First-principles data

Formula, Space group, Theory, Formation enthalpy [eV per atom], experiment
GdRh₂Si₂, I4/mmm, r2SCAN, -1.17, -
NaSrBi, P-62m, PBE, -0.75, -
LiBeB, P2₁/m, PBE, -0.13, -
Li₂RaZrS₄, I4̄2m, r2SCAN, -1.81, -
Ca₉Ag₄Si₅, P4/mmm, r2SCAN, -0.32, -
RbMn₂ScS₄, Cmme, r²SCAN+rVV10, -1.31, -
CaFe₃O₆, C2/c, r2SCAN, -1.93, -
PO2, R3, r²SCAN+D4, -1.91, -
K₄Cu₃Cl₈, Cmmm, r²SCAN+rVV10, -1.53, -
ordered ZrI₀.₅Br₁.₅, Pm, r²SCAN+rVV10, -1.37, -
antifluorite K2PtCl6, Fm-3m, r2SCAN, -1.46, "formation enthalpy -1238.5 kJ/mol (single crystal, 298 K)"
FeIrO₄, Cmmm, r2SCAN, -1.19, -
LiV₂B₆, P6/mmm, PBE, -0.56, -
ZrW₈Al, R3m, PBE, 0.02, -
Co₃Te₂O₁₀, C2/m, r²SCAN+U+rVV10, -1.17, -
Y12Ni2Zn5, Immm, r2SCAN, -0.23, -
ThMnCo₄, P6₃mc, r2SCAN, -0.05, -
Ni2Si, I4/mcm, r2SCAN, -0.37, Ni2Si (Pnma): formation enthalpy -141 kJ/mol (thermochemical value of Oelsen and Samson-Himmelstjerna)
Lu₂Ge₂O₇, C2/m, HSE06, -2.69, -
MnNi2Be2, I4mm, r2SCAN, -0.32, -
Sr₂NiTeO₆, I4/m, r2SCAN, -2.14, -
YNiGa, P6̄2m, r2SCAN, -0.63, -
ordered TiNI₀.₅Br₀.₅, Pmm2, rev-vdW-DF2, -1.37, -
CuZnBS3, C222, r2SCAN, -0.56, -
C15 Au₂Pb, -, r2SCAN, -0.06, "formation enthalpy -9.3 kJ/mol (298 K, drop solution calorimetry in liquid lead)"
ordered Rb₁.₅K₀.₅O, P2₁/m, r2SCAN, -1.05, -
BHF₂, P4₁2₁2, r²SCAN+D4, -1.97, -
NaGdMnF6, P3, PBE, -3.16, -
RbCr₂O₄, C2/m, PBE, -1.89, -
KVOF₃, Cmc2₁, r²SCAN+rVV10, -3.08, -
Sr2FeSbO6, I4/m, r²SCAN+U, -2.46, -
RbRuF6, R-3, r2SCAN, -2.40, -